When CdLi₂STe (space group P3m1) (+4.5% isotropic strain within the (0001) plane) is calculated with HSE06 hybrid DFT, the average electron effective mass is 0.17 mₑ.
When BeCdHgSe₃ (space group Cm) is calculated with DFT-LDA (remark: doubtful: it includes the strain energy of another functional's geometry), the formation energy from the elements is -0.5 eV/atom.
We ran AM05 on NiPdSb₂Yb₂ (space group P4̄m2) (remark: 4f moments left out) and found that its D(E) averaged from about 0.2 eV below to about 0.2 eV above EF is 0.836 states/eV per atom and its maximum atom-resolved spin moment is 0.000 Bohr magnetons.
We ran HSE06 hybrid DFT on Hg₄SSe₂Te (space group R3m) (-0.75% isotropic strain within the (101̄0) plane) and found that its theoretical energy gap is 0.0 eV.
We ran rVV10 on ordered WS₁.₅Se₀.₅ (space group R3m) (-2.4% isotropic strain within the (0001) plane) and found that its energy difference ΔE with respect to the unstrained lattice is 18.49 meV/atom and its average in-plane stress (tensile positive) is -6.649 GPa.
We ran TASK on ordered SnSe₀.₅Te₀.₅ (space group Pmn2₁) (+2.4% [100] uniaxial strain, lateral dimensions fixed) and found that its hole conductivity effective mass (directional harmonic mean) is 0.234 mₑ.
When Al₅TiW₂ (space group P4/mmm) is calculated with DFT (PBEsol), the optical reflectivity at a wavelength of 589 nm is 57.01 %, the refractive index at 589 nm is 4.327, the k (589 nm) is 3.447, the refractive index at 193 nm is 1.967 and the k (193 nm) is 3.028.
When TiAu2 (space group I4/mmm) is calculated with DFT (PBEsol), the volume is 16 Å^3/atom. In the lab, it shows a volume of 16.74 Å³/atom (diffraction).